Within HSE, tetragonal Fe4 Ni1 Pt4 (I4/mmm, No. 139) (at 16 GPa) is found to have a calculated bandgap energy of 0.0 eV. Within HSE, cubic Ba1 Ca1 O8 Y4 (F-43m, No. 216) is found to have a calculated bandgap energy of 5.3 eV. hexagonal Mn3 Pt1 (P6_3/mmc, No. 194) was studied in HISS, where its calculated bandgap energy equals 0.0 eV. In experiments on Mn3 Pt1 (cubic L1_2, Pm-3m), the band gap is 0 eV (metallic, no gap). orthorhombic Ba1 O4 Sr3 (Cmmm, No. 65) was studied in r²SCAN, where its calculated bandgap energy equals 3.2 eV. Within vdW-DF3-opt2, TaNb2Mo8 (C2/m) is found to have a calculated bandgap energy of 0.0 eV. tetragonal Cu1 F1 Se1 Sr1 (P4/nmm, No. 129) (on the lattice of SrCuSF) was studied in HSEsol, where its calculated bandgap energy equals 3.0 eV. Measurements on Cu1 F1 Se1 Sr1 (P4/nmm) find an optical gap of 2.8 eV (at an unstated temperature, by optical transmission, on a film). Within rev-vdW-DF2, trigonal C1 N1 Nb2 (P-3m1, No. 164) (+1.5% biaxial strain in the (10-10) plane) is found to have a calculated bandgap energy of 0.0 eV. Nb4W2PtCu (R-3m) was studied in DFT-LDA, where its calculated bandgap energy equals 0.0 eV. Within GGA-PBEsol, monoclinic I2 Nb1 S1 (C2, No. 5) (on the lattice of NbSBr2) is found to have a calculated bandgap energy of 0.7 eV. YAsSb (P4/nmm) was studied in PBEsol+SOC, where its calculated bandgap energy equals 0.0 eV. Within HSE06@PBE, rhombohedral Ba2 Cl1 N1 (R-3m, No. 166) is found to have a calculated bandgap energy of 2.1 eV. CrIr2Ge (Fm-3m) was studied in TM, where its calculated bandgap energy equals 0.0 eV.